We ran PET-OMat-S (machine-learned potential) on B2FeMn (Pmn21, orthorhombic) and found that its shear modulus (VRH average) is 154.2 GPa, its E_VRH is 381.9 GPa, its ω_max(Γ) of the simulation cell is 749.8 cm-1, its Voigt-Reuss-Hill Poisson ratio ν_VRH is 0.238, its longitudinal sound velocity v_l (polycrystalline) is 8.175 km s⁻¹ and its transverse elastic wave velocity in the polycrystal is 4.793 km s⁻¹.

When a sheet of AsSbSe2Te is calculated with HSE06@PBE, the calculated bandgap is 1.28 eV.

When Ni2RhRu (P3m1, trigonal) is calculated with DFT (PBEsol), the net magnetic moment μ is 0.07 μB per atom.

We ran DFT-LDA on a sheet of Bi2Te3 (two layers, parallel, Te over a deeper Te) and found that its conduction band minimum below the vacuum level is 4.66 eV.

When Ge4LaPd4Sr (Pmmn, orthorhombic) (2/2 superlattice) is calculated with r2SCAN meta-GGA, the mass density is 7.948 g cm⁻³, the mean nearest-neighbor separation is 2.675 angstrom, the unit cell dimension a is 4.414 angstrom, the b is 10.14 angstrom, the lattice parameter c is 8.805 angstrom and the avg. distance from La to its 16 NNs is 3.361 angstrom.

When an isolated sheet of Bi2Se3 (bismuth selenide) (parallel-stacked bilayer, Se on top of Se) is calculated with PBE+D3(BJ), the unit cell dimension a is 4.115 angstrom, the mean nearest-neighbor separation is 2.898 angstrom, the thickness excluding van der Waals radii is 17.58 angstrom and the vertical separation of the two layer centers is 10.54 angstrom.

When CoMnNi3Pt3 (Pmm2, orthorhombic) (1/1 superlattice) is calculated with WC, the net magnetic moment μ is 1.03 μB per atom.

When LaThZn4 (Pmma) (2 + 2 superlattice) is calculated with r2SCAN+SOC, the density of states N(E) averaged over approximately E_F ± 0.4 eV is 0.846 states/eV per atom.

When HfTiN2 (C2/m) is calculated with r2SCAN meta-GGA, the density of states N(E) averaged over approximately E_F ± 0.4 eV is 0.378 states/eV per atom.

When CdSeTeZn (Pmm2, orthorhombic) is calculated with rev-vdW-DF2, the atomic volume is 29.4 Å^3/atom.

When MoSe2Te2W (P3m1, trigonal) is calculated with rev-vdW-DF2, the atomic volume is 22.8 Å^3/atom.

We ran r2SCAN meta-GGA on BaSrZrTiO6 (Pmm2) (2 + 2 superlattice) (remark: doubtful) and found that its reciprocal of the direction-averaged inverse hole effective mass is 1.444 m₀.

We ran SevenNet-0 (machine-learned potential) on GeO8SiSn2 (Pm, monoclinic) and found that its ΔE_f is -1.83 eV/atom.

We ran HSEsol on an isolated sheet of InSe (indium monoselenide) (bilayer, one layer rotated by 180°, Se directly above Se) and found that its calculated direct band gap is 1.958 eV.

When TaWC2 (P3m1) is calculated with revPBE, the calculated bandgap is 0.00 eV.

When Cu3Ir (R-3m, rhombohedral) is calculated with DFT (PBE), the mass density is 12.38 g cm⁻³, the mean nearest-neighbor separation is 2.576 angstrom, the unit cell dimension a is 2.649 angstrom, the lattice parameter c is 25.36 angstrom and the avg. distance from Cu to its 12 NNs is 2.619 angstrom.

We ran PBE0+D3(BJ) on cubic strontium titanate (Pm-3m, cubic) and found that its calculated bandgap is 4.10 eV. In the lab, it shows a band gap of 3.2 eV (298 K).

When an isolated sheet of HfTe2 (hafnium ditelluride) (parallel-stacked bilayer, Te on top of Te) is calculated with DFT (PBEsol), the density of states N(E) averaged over approximately E_F ± 0.2 eV is 0.273 states/eV per atom.

When MoRe3 (P-6m2, hexagonal) is calculated with PET-OMAD-S (machine-learned potential), the atomic volume is 14.8 Å^3/atom.

We ran DFT (PBEsol) on Zr4H7O (P-43m) (remark: doubtful: it includes the strain energy of another functional's geometry) and found that its ΔE_f is -0.99 eV/atom.

We ran DFT-LDA on BaHfO6SnSr (P4/mmm, tetragonal) (2/2 superlattice) and found that its atomic volume is 13.5 Å^3/atom.

We ran HSE06@PBE on cubic CsCdCl3 (Pm-3m) and found that its calculated bandgap is 2.99 eV. Experiment gives CsCdCl3 (P63/mmc) an optical gap of 4.75 eV (optical absorption).

When a sheet of HfSe2 (two layers, parallel, Se over a deeper Se) is calculated with PET-OMat-S+D3(BJ) (machine-learned potential), the interlayer binding energy of the bilayer is 0.397 J m-2.

We ran SevenNet-l3i5 (machine-learned potential) on HfZrSiGeO8 (I-4) (1 + 1 superlattice) and found that its shear modulus (VRH average) is 86.18 GPa, its E_VRH is 228.7 GPa, its C11 is 373.5 GPa, its C12 is 178.0 GPa, its C13 is 147.3 GPa and its C33 is 307.7 GPa.